Q: What does MACE-MPA-0 (machine-learned potential) give for HfV3O8 [P-4m2, no. 115]?
A: The volume is 10 Å³/atom.

Q: What does PET-OMat-S (machine-learned potential) give for Au2GaAl3 [Pmmm]?
A: The bulk modulus is 81 GPa.

Q: What does DFT (r2SCAN) give for L11 NiCu [R-3m] (remark: doubtful: it includes the strain energy of another functional's geometry)?
A: The formation energy is 0.1 eV/atom.

Q: What does DFT (PBEsol) give for ZrTiPdSi3 [Amm2, no. 38] (at the lattice parameters of ZrTiNiSi3)?
A: The mean distance to the nearest neighbour is 2.554 Å and the mean distance from the Pd site to its 12 nearest neighbours is 2.715 Å.

Q: What does GFN1-xTB (tight binding) give for Al8P7As [Pmm2, no. 25]?
A: The shear modulus (Hill average) is 35.98 GPa and the Young's modulus (Hill average) is 91.91 GPa.

Q: What does DFT (PBE) give for YBiCr2O6 [R3, no. 146] ((0001) plane strained biaxially by +2.4%)?
A: The magnetic moment is 0.6 μB/atom.

Q: What does AM05 give for BaSiO3 [Amm2, no. 38]?
A: The theoretical smallest direct gap is 3.516 eV.

Q: What does DFT (r2SCAN) give for WPt3Si4 [Pm, no. 6]?
A: The formation energy is -0.5 eV/atom.

Q: What does PET-OMat-S (machine-learned potential) give for AuAg2In [P3m1, no. 156] ((11-20) plane strained biaxially by -2.4%)?
A: The energy relative to the unstrained cell is 1.305 meV/atom and the mean in-plane stress, positive in tension is -0.222 GPa.

Q: What does HSE06@PBE give for InAlN2 [P3m1] (+3% uniaxial strain along [0001], other dimensions held)?
A: The theoretical band gap is 1.1 eV.
Experimentally, Al0.5In0.5N (alloy, wurtzite, P63mc) has an optical gap of 2.56 eV (film, sputtered on sapphire, degenerate n-type 10^20-10^21 cm-3, Burstein-Moss shifted).

Task: estimate the PBE+D3(BJ) result for Bi8Te9 [R-3m, no. 166].
Answer: volume 34 Å³/atom
When it is measured, the volume is 34.02 Å³/atom (diffraction).

Task: estimate the DFT (r2SCAN) result for RbLaS2 [R-3m, no. 166] ((10-10) plane strained biaxially by +2.4%).
Answer: static dielectric constant 13